Computed values

At the HISS level, a FeBi2F8(010) slab [C2/m] (7.3 Å film) shows a net magnetization of 0.36 Bohr magnetons per atom.
According to HSE12, a (001) slab of Ba4PbAt4 (about 11 Å thick (on the ordered crystal's own axes)) has an ionisation energy of 3.37 eV.
According to HSE06, Pt2Al [Pnma] has a calculated electronic band gap of 0.00 eV.
According to MACE-MPA-0+D3(BJ) (machine-learned potential), an isolated sheet of scandium tantalate (ScTaO4) [P2/m] (2 layers) has an energy of cleavage of 0.38 J/m².
According to PBEsol, a Bi dopant on a Mo site in WMoS2Te2 [R3m] (1 in 4) (remark: doubtful: the moment doesn't fit the electron count, so bands are partly filled on this k-mesh) has a total spin moment m_s of the cell of 0.545 Bohr magnetons and a maximum atom-resolved spin moment of 0.088 Bohr magnetons.
At the SOGGA level, the (001) surface of Mg2La8In [C2/m] (22.8 Å film) shows an average DOS within approximately ±0.2 eV of the Fermi level of 1.227 states/eV per atom.
At the PBEsol level, HfVAu4 [P4/mmm] shows a bulk modulus K of 170 GPa.
According to r²SCAN+rVV10, an isolated sheet of Bi3SbS2Te4 [Pm] (2 layers) (remark: doubtful) has an EA of 4.49 eV.
According to HSE06, Te substituting for S (site 4 of 4) in CdZn5S6 [R3] (1 in 12) has a calculated widest band gap in the vicinity of the Fermi level of 2.733 eV and a calculated E_gap (HOMO-LUMO) of 2.733 eV.
According to PET-MAD-S 1.6 (machine-learned potential), the neutral Cu vacancy (8-fold site) in Zr2PdNiCu2Ga2 [P-4m2] (32-atom cell, from the pure elements) has a ΔE_f of -0.20 eV.
At the r2SCAN level, a perovskite SrIrO3(100) slab [Pnma] (8.4 Å film) (remark: doubtful: the cells may differ in a second way, such as a distortion that only some of them made, so their differences needn't come from the stated change) shows an electron work function of 4.62 eV. Measurements on SrIrO3 (orthorhombic perovskite, Pnma) find a work function of 5.3 eV (film, XPS secondary electron cut-off).
At the HSE06 level, AcLaS4 [Cm] shows a mean atomic volume of 27.1 Å3/atom.
At the PBEsol level, SnSi15 [P3m1] shows an average DOS within approximately ±0.4 eV of the Fermi level of 0.079 states/eV per atom.
At the r²SCAN+rVV10 level, a Fe dopant on a Ni site in TaNi4Cu [F-43m] (1 in 16) (remark: doubtful: it includes the strain energy of another functional's geometry) shows a ΔE_sub of 0.57 eV.
At the BEEF-vdW level, a ScPd2Cu(100) slab [I4/mmm] (8.0 Å film) (remark: doubtful) shows an average DOS within approximately ±0.2 eV of the Fermi level of 0.509 states/eV per atom.
At the PBEsol level, Sc5Rh6Ga [Immm] shows a mean atomic volume of 15.6 Å3/atom.
At the r2SCAN level, NpAsS [P4/nmm] shows a net magnetization of 1.27 Bohr magnetons per atom.
According to AM05, a Mg3Y3CuZn2(10-10) slab [P-62m] (12.8 Å film) (remark: doubtful: it includes the strain energy of another functional's geometry) has a surface energy per unit area of 1.49 J/m².
At the PET-OMAD-S (machine-learned potential) level, the (010) surface of Ag3AuS2 [Ibam] (19.0 Å film) shows a surface energy per unit area of 0.23 J/m².
According to r2SCAN, the neutral O vacancy (site 1 of 3) in Na3InP2O8 [C2/m] (42-atom cell, from the pure elements) has a ΔE_f of 4.78 eV.
At the r2SCAN level, a Sn dopant on an Ir site in A15 Cr3Ir (12.5% Sn) shows a unit cell dimension a of 4.633 Å, an average nearest-neighbor distance at the 12-coordinate dopant site of 2.665 Å and a per-atom volume change ΔV/V_0 of 1.459 %.
According to optPBE-vdW, neutral antisite Ca on the In sublattice (5-fold site) in Ca2Zn4In3Ga [P-4m2] (30-atom cell) has an average DOS within approximately ±0.4 eV of the Fermi level of 0.368 states/eV per atom.
At the BLYP level, Ti6In2N [P4/mmm] shows an average DOS within approximately ±0.4 eV of the Fermi level of 1.253 states/eV per atom.
At the WC level, an Au dopant on a Cu site (site 1 of 4) in Pt5Cu4 [P1] (1 in 16) shows an average DOS within approximately ±0.4 eV of the Fermi level of 0.831 states/eV per atom.